LaOBr [P4/nmm], on the r2SCAN structure / HSE06 hybrid DFT / theoretical band gap Eg 5.29 eV [experiment: optical gap 5.35 eV (powder, diffuse reflectance edge)]
C15 ZrCo2 / HSE06+D3 / formation enthalpy -0.16 eV/atom [experiment: formation enthalpy -107 kJ/mol, or -0.371 eV/atom (298 K, direct synthesis calorimetry)]